Computed values

| formula | symmetry | system | observed | functional | remark | result |
|---|---|---|---|---|---|---|
| Cs$_{2}$NaHoCl$_{6}$ | Fm$\bar{3}$m | - | - | r²SCAN+rVV10 | - | maximum phonon wavenumber 306 1/cm; average phonon frequency ⟨ω⟩ 124 1/cm; Debye temperature from the mean phonon frequency 238 K; widest phononic band gap 50 1/cm; zero-point energy 23.0 meV/atom; specific isochoric heat capacity c$_{v}$ at T = 298 K 0.359 J/(g K) |
| RbLaSe$_{2}$ | R$\bar{3}$m | - | - | r²SCAN+rVV10 | - | root mean square atomic displacement (Rb, ∥ c, 298 K) 0.120 Å; rms displacement of Rb perpendicular to c at 298 K 0.140 Å; root mean square atomic displacement (La, ∥ c, 298 K) 0.110 Å; rms displacement of La perpendicular to c at 298 K 0.090 Å; root mean square atomic displacement (Se, ∥ c, 298 K) 0.108 Å; rms displacement of Se perpendicular to c at 298 K 0.104 Å |
| CuGeON | Pmc21 | - | - | DFT-r2SCAN | - | maximum phonon wavenumber 952 1/cm; maximum longitudinal phonon frequency at the Gamma point 951 1/cm; average phonon frequency ⟨ω⟩ 391 1/cm; Debye temperature from the mean phonon frequency 749 K; widest phononic band gap 109 1/cm; zero-point energy 72.6 meV/atom |
| Au3AsS3 | R3c | - | - | r²SCAN + spin-orbit coupling | - | intrinsic carrier conc. (T = 900 K) 4.8e+15 cm⁻³ |
| Rb$_{4}$SnO$_{4}$ | P$\bar{1}$ | electrons in the conduction band | - | r²SCAN + spin-orbit coupling | - | thermoelectric power (TEP) at 600 K with doping of 1e+18 per cubic centimetre -473 μV/K; thermoelectric power (TEP) at 600 K with doping of 1e+19 per cubic centimetre -278 μV/K; thermoelectric power (TEP) at 600 K with doping of 1e+20 per cubic centimetre -111 μV/K |
| YCl3 | C2/m | - | - | r²SCAN and r²SCAN+rVV10 | - | highest LO frequency of the IR-active modes 311 1/cm |
| Ga$_{2}$TeS$_{2}$ | Cc | at a temperature of 300 K | - | r²SCAN+rVV10 | - | κ$_{L}$ 4.3 W/m·K; monoisotopic lattice thermal conductivity 4.4 W/m·K; lattice thermal conductivity κ$_{L}$ for 100 nm grains 2.3 W/m·K; lattice thermal diffusivity 2.9 mm²/s; isochoric volumetric heat capacity 1.50 MJ/(m³ K); specific-heat-weighted anharmonic phonon linewidth in percent of frequency 1.4 |
| MgV$_{3}$O$_{8}$ | Cm | - | - | DFT-HSE06 | - | ion-clamped dielectric constant 5.60; refr. index 2.37; birefringence 0.260; sub-bandgap reflectance 0.165; electronic contribution to the polarizability 19.8 Å³ per formula unit |
| Ca$_{3}$Bi$_{2}$Te$_{6}$ | R$\bar{3}$m | at a temperature of 300 K | - | r²SCAN+rVV10 | - | cubic anharmonic force as a percentage of the harmonic force at classical thermal displacements 22; percentage contribution of four-phonon processes to the scattering of heat-carrying phonons 9; Wigner coherence term as a percentage of total κ$_{L}$ 9 |
| pyrochlore Tl$_{2}$Pt$_{2}$O$_{7}$ | - | at a temperature of 300 K | - | DFT-r2SCAN | - | median MFP of heat-carrying phonons 91 nm; thermal-conductivity-weighted median phonon group velocity 2.7 km s⁻¹; median relaxation time of heat-carrying phonons 38 ps |
| MgMn$_{2}$O$_{4}$ | I4$_{1}$/amd | - | MgMn2O4 (tetragonal spinel, I41/amd): bulk modulus = 155.1 GPa (high-pressure synchrotron powder XRD) | r²SCAN+U | In frozen waves, with the same functional and other k-points, the mode nearest to the one at 191 cm⁻¹ lies at 202, so that frequency is doubtful | dω_max/dP 4.5 cm-1/GPa; Grüneisen parameter of the highest-frequency mode 0.94; γ$_{min}$ for phonon modes with ω ≥ 50 cm-1 -0.25; B 141 GPa |
| ZnGeO$_{3}$ | Pnma | at a temperature of 600 K | - | DFT-r2SCAN | - | frequency at which the normalised accumulated lattice thermal conductivity for 100 nm crystallites reaches 50% 97 1/cm; frequency at which the normalised accumulated lattice thermal conductivity for 100 nm crystallites reaches 90% 391 1/cm |